Task: estimate the HSE06 hybrid DFT result for ordered Sn0.25Si0.75 (100) (No. 59) (film thickness: 8.1 Å, termination: H).
Answer: ionization energy 5.1 eV

Task: estimate the HSE06 hybrid DFT result for BiFO2Pb (100) (No. 11) (thickness t = 12.3 Å).
Answer: ionization energy 5.9 eV

Q: What does DFT-LDA give for BeCN2 (100) (No. 119) (thickness t = 8.9 Å)?
A: The ionization energy is 6.2 eV.

Task: estimate the HSE06 hybrid DFT result for the (010) surface of Cu2HfS3 (P21/m) (7.3 Å film).
Answer: ionization energy 5.9 eV

Measurements on CaSnO3 (Pnma) find an ionisation energy of 8.305 eV (film, 12 nm, in situ UPS).
Q: What does N12 give for perovskite calcium tin oxide (100) (thickness t = 5.7 Å)?
A: The ionization energy is 5.5 eV.

Q: What does HSE12+SOC give for the (010) surface of LaO2 (Immm) (13.2 Å film)?
A: The ionization energy is 6.0 eV.

Q: What does HLE17 give for a sheet of Hf2ZrTiSe8 (C2/m) (1 layer)?
A: The ionization energy is 7.0 eV.

Q: What does DFT (PBEsol) give for a free-standing 2D crystal of Br6CdV2?
A: The ionization energy is 4.5 eV.

Q: What does HISS give for AuO (110) (No. 14) (thickness t = 7.8 Å)?
A: The ionization energy is 7.4 eV.

Q: What does TM give for the (010) surface of ZnInNO (Pmc21) (5.8 Å film) (remark: doubtful: the cells may differ in a second way, such as a distortion that only some of them made, so their differences needn't come from the stated change)?
A: The ionization energy is 5.2 eV.

Q: What does N12 give for Li2RaS4Si (100) (No. 121) (thickness t = 16.5 Å)?
A: The ionization energy is 5.6 eV.

Q: What does DFT-LDA give for CdTe3Zn2 (100) (No. 36) (thickness t = 13.1 Å)?
A: The ionization energy is 5.5 eV.

Q: What does HSE12s give for H6Na2Pd (111) (No. 225) (thickness t = 12.5 Å)?
A: The ionization energy is 6.4 eV.

Q: What does DFT (PBEsol) give for the point defect Te_Se in a sheet of AgP2ScSe6 (1/18 substitution)?
A: The ionization energy is 5.5 eV.

Task: estimate the r2SCAN meta-GGA result for the (11-20) surface of ScSb (P63/mmc) (8.2 Å film).
Answer: ionization energy 4.5 eV

Q: What does HISS+SOC give for ordered Cd0.2Zn0.8S0.4Te0.6 (11-20) (No. 160) (thickness t = 8.3 Å)?
A: The ionization energy is 6.1 eV.